Task: estimate the r2SCAN+U result for SrMn(PO4)2 [#12].
Answer: computed minimum direct band gap 2.14 eV

Q: What does r2SCAN give for ordered Ga0.5Al0.5BO3 [#15]?
A: The cell volume per atom is 7.8 Å3/atom.

Task: estimate the r2SCAN result for SrFe2OS2 [#59].
Answer: volumetric mass density 4.13 g/cm³, energy relative to competing phases -6 meV/atom and cohesive energy per atom 4.80 eV atom⁻¹

Task: estimate the r2SCAN+rVV10 result for LiFeI4 [P-42c].
Answer: total magnetic moment per atom 0.00 μB per atom

Task: estimate the r2SCAN+rVV10 result for YScSe3 [#194].
Answer: cell volume per atom 27.7 Å3/atom

Q: What does r2SCAN+U give for Rb2CoPtF6 [#123]?
A: The volumetric mass density is 5.81 g/cm³ and the energy relative to competing phases is 182 meV/atom.

Q: What does r2SCAN+U give for LiNiF3 [#148]?
A: The volumetric mass density is 3.95 g/cm³ and the energy relative to competing phases is 19 meV/atom.

Q: What does mBJ give for Rb3NaAu4 [I-4m2]?
A: The computed minimum direct gap minus fundamental gap with the modified Becke–Johnson potential is 1.15 eV.

Task: estimate the PBE result for LuCuSn [#216].
Answer: total magnetic moment per atom 0.00 μB per atom

Task: estimate the r2SCAN result for Pt2In3 [#164].
Answer: modulus of rigidity (G) 47 GPa and E 126 GPa

Q: What does HSE06 give for Cu3O4 [#14]?
A: The cell volume per atom is 10.3 Å3/atom.

Task: estimate the r2SCAN result for orthorhombic perovskite LaYO3.
Answer: modulus of rigidity (G) 65 GPa and E 170 GPa

Task: estimate the r2SCAN result for LuAlO3 [#167].
Answer: total magnetic moment per atom 0.00 μB per atom

Task: estimate the r2SCAN result for Mn2NiPtSb2 [#38].
Answer: cell volume per atom 17.3 Å3/atom

Q: What does r2SCAN give for ordered Cs0.5Na2.5As [#156]?
A: The volumetric mass density is 2.70 g/cm³, the energy relative to competing phases is 32 meV/atom and the cohesive energy per atom is 1.97 eV atom⁻¹.

Task: estimate the PBE result for PbSn2IF5 [Cm].
Answer: volumetric mass density 5.42 g/cm³, energy relative to competing phases 12 meV/atom and cohesive energy per atom 3.83 eV atom⁻¹

Task: estimate the r2SCAN result for KCo2ScS4 [#164].
Answer: cell volume per atom 20.7 Å3/atom

Q: What does r2SCAN give for TlAlO2 [#227]?
A: The cell volume per atom is 16.0 Å3/atom.
As measured, TlAlO2 (R-3m) has a volume of 14.90 Å³/atom (diffraction).

Q: What does r2SCAN give for Sc4OsCl4 [#15]?
A: The volumetric mass density is 4.31 g/cm³, the energy relative to competing phases is -95 meV/atom and the cohesive energy per atom is 4.97 eV atom⁻¹.

Task: estimate the LDA result for RbNa2ScF6 [#161].
Answer: total magnetic moment per atom 0.00 μB per atom

Task: estimate the r2SCAN+U+rVV10 result for Ruddlesden–Popper Sr3V2O7.
Answer: max. atomic moment 0.75 Bohr magnetons, saturation magnetisation μ_0M_s 0.00 T and lowest energy among non-FM spin configurations, referenced to FM -20 meV per magnetic atom

Task: estimate the r2SCAN+U result for ScCrO4 [I41/amd].
Answer: max. atomic moment 0.81 Bohr magnetons, saturation magnetisation μ_0M_s 0.17 T and lowest energy among non-FM spin configurations, referenced to FM 6 meV per magnetic atom

Task: estimate the r2SCAN+rVV10 result for Se2S10 [#58].
Answer: volumetric mass density 2.50 g/cm³, energy relative to competing phases 28 meV/atom and cohesive energy per atom 2.99 eV atom⁻¹

Q: What does r2SCAN give for BaCu2Te2 [#62]?
A: The volumetric mass density is 6.67 g/cm³, the energy relative to competing phases is 19 meV/atom and the cohesive energy per atom is 3.74 eV atom⁻¹.

Task: estimate the r2SCAN+D4 result for GeCF8 [#216].
Answer: total magnetic moment per atom 0.00 μB per atom

Task: estimate the PBE result for ZnIn2S4 [#63].
Answer: volumetric mass density 4.80 g/cm³, energy relative to competing phases 204 meV/atom and cohesive energy per atom 3.00 eV atom⁻¹
Measurements on ZnIn2S4 (layered hexagonal) find a density of 4.38 g/cm³.

Task: estimate the PBE result for Ba4Fe2S4I5 [#87].
Answer: max. atomic moment 2.44 Bohr magnetons, saturation magnetisation μ_0M_s 0.02 T and lowest energy among non-FM spin configurations, referenced to FM -172 meV per magnetic atom

Task: estimate the r2SCAN result for Tb2Ir2CuZn [C2/m].
Answer: formation energy -0.68 eV atom⁻¹

Task: estimate the r2SCAN result for Nb3Te [Pm-3n].
Answer: volumetric mass density 9.22 g/cm³, energy relative to competing phases 29 meV/atom, cohesive energy per atom 5.62 eV atom⁻¹ and density of states at the Fermi level 0.51 per eV per atom

Task: estimate the HSE06 result for elpasolite Rb2NaAlF6.
Answer: computed bandgap 9.63 eV

Q: What does r2SCAN+U give for Na5Mn3F12 [P-1]?
A: The total magnetic moment per atom is 0.20 μB per atom.

Q: What does PBEsol+DMFT at 600 K, paramagnetic give for CrSbO3 [#160] (double counting: following, kelvin: 600)?
A: The PM-phase electronic gap within DMFT is 2.1 eV, the largest persistent on-site moment along one axis in the paramagnetic DMFT solution is 2.9 Bohr magnetons and the largest instantaneous local magnetic moment along one axis from DMFT is 3.05 Bohr magnetons.